HSE06 hybrid DFT gives CdHgGeTe4 (I-4) a computed smallest valence-to-conduction band separation at the same k-point of 1.14 eV.
phonons alone in r²SCAN, at 300 K predicts that AuPd2Lu (I-4m2) has a r2SCAN electron mean free path at room temperature of 23.9 nm.
HSE06 hybrid DFT gives Th3LiAsO5 (R-3m) a computed smallest valence-to-conduction band separation at the same k-point of 2.25 eV.
a constant relaxation time in r²SCAN with spin-orbit coupling predicts that potassium diselenide (Cmce) (temperature: 600, doping: 21) has a Seebeck coefficient at 600 K and an electron concentration of 10²¹ cm⁻³ in the constant relaxation time approximation of -141 μV K⁻¹ and a Seebeck coefficient at 600 K and a hole concentration of 10²¹ cm⁻³ in the constant relaxation time approximation of 143 μV K⁻¹.
r²SCAN, at 300 K with vibrations predicts that cubic perovskite PaRbO3 has a vibrationally corrected r²SCAN volume at room temperature of 16.93 Å^3/atom.
r²SCAN, averaged at 300 K predicts that trigonal yttrium oxide sulfide has an average hole effective mass of 1.14 mₑ.
r²SCAN+rVV10 predicts that cubic perovskite lead titanium oxide has a mean atomic volume of 12.1 Å^3/atom. As measured, PbTiO3 (P4mm) has a volume of 12.67 Å³/atom (158 K, diffraction).
HSE06 hybrid DFT gives RbBr2Cl (Pmc2_1) a computed smallest valence-to-conduction band separation at the same k-point of 3.24 eV.